## Sr3TiVO7 (space group I4mm, no. 107)
r2SCAN+U results
remark: the magnetic order is undecided
magnetic moment per atom: 0.00 μB/atom

## Bi3Se4 (space group R-3m)
rev-vdW-DF2 results
ΔEf: -0.31 eV atom⁻¹
experiment: formation enthalpy -204.5 kJ/mol (powder, 298 K, EMF of concentration cells)

## Bi4Sb2Te3 (space group P-3m1, no. 164)
rev-vdW-DF2 results
ΔEf: -0.09 eV atom⁻¹

## MgCd2Se2S (space group Cmc21, no. 36), interstitial cadmium
r2SCAN+rVV10 results
E_bind (single Cd interstitial): -2.32 eV
effective volume of one added cadmium atom: 23.8 Å^3
Cd-induced change in net cell magnetic moment (one atom added): 0.00 μB

## CaHg2Se2S (space group Cmc21, no. 36)
r2SCAN+rVV10 results
ΔEf: -0.82 eV atom⁻¹

## yttrium metaborate (YB3O6) (space group Ibam, no. 72)
DFT-HSE06 results
theoretical Eg: 6.93 eV

## La4Te2I3 (space group P-3m1)
optB86b-vdW results
ΔEf: -1.43 eV atom⁻¹

## V3Mn2Ru (space group P4/mmm)
DFT-r2SCAN results
B0: 117 GPa

## Rb2TiBr4F2 (space group I4/mmm, no. 139)
HSE06+D3 results
ΔEf: -2.22 eV atom⁻¹

## La2Cu3Zn2 (space group Cmcm, no. 63)
DFT-r2SCAN results
theoretical Eg: 0.00 eV

## lithium ditungstate (Li2W2O7) (space group P-1, no. 2)
DFT-r2SCAN results
ΔEf: -2.39 eV atom⁻¹

## Pr3CoC4 (space group C2/m), (100) surface, no spin
DFT-r2SCAN results
γ_surf: 1.28 J/m^2